compound & space group & case & observed & theory & remark & computed band gap [eV] \\
\hline
BaAs2N & C2/m & - & - & HSE06 & doubtful & 0.3 \\
Ru2MnHf & #123 & - & - & HSE06 & - & 0.0 \\
Mo4GeSn3 & #215 & - & - & SCAN & - & 0.0 \\
WMo2Cr & Imm2 & - & - & optPBE-vdW & - & 0.0 \\
Zn2AuMg & #123 & - & - & LDA & - & 0.0 \\
GaZn2Ni6Hf3 & #71 & - & - & HSEsol & - & 0.0 \\
PtSnHfSe6 & #146 & at 1.5 GPa & - & HSE12s & - & 1.1 \\
beta-BeO & - & +2.4% biaxial strain in the (100) plane, other dimensions held & unstrained BeO (wurtzite, P63mc): band gap = 10.6 eV & HSE06 & - & 8.6 \\
SnHgCu2S2Se2 & #5 & - & - & PBEsol & - & 0.0 \\
B3 AlSb & - & +1% uniaxial strain along [110] & unstrained AlSb (F-43m): band gap = 1.6 eV & LDA & - & 1.1 \\
Mo3Zr2N5 & #187 & - & - & HSE06 & - & 0.0 \\
CuRu2W & #123 & on the lattice of WPt2Cu & - & WC & - & 0.0 \\
Ir3Ni & #221 & - & - & HSE06 & - & 0.0 \\
Al2B3N5 & R3m & at 20 GPa & - & LAK & - & 3.6 \\
Ga3P2Sb & #8 & - & Ga3P2Sb (alloy, F-43m): band gap = 1.7 eV (film, spectroscopic ellipsometry) & r2SCAN & - & 0.3 \\
Sn2SSeTe2 & #156 & -1% biaxial strain in the (0001) plane & - & HSEsol & - & 0.0 \\